Computed values

Formula; Symmetry; System; Theory; Mean atomic volume [Å³ per atom]; experiment
GdAgS2; No. 160; -; DFT (PBE); 27.0; GdAgS2 (P21): volume 22.65 Å³/atom (diffraction)
PtNiGeSi; Pm; -2% biaxial strain in the (010) plane; PET-OMat-S (machine-learned potential); 14.3; -
perovskite caesium cadmium fluoride; -; -; PET-MAD-S 1.6 (machine-learned potential); 17.9; -
In4PAsSb2; No. 82; -; MACE-MPA-0 (machine-learned potential); 31.7; -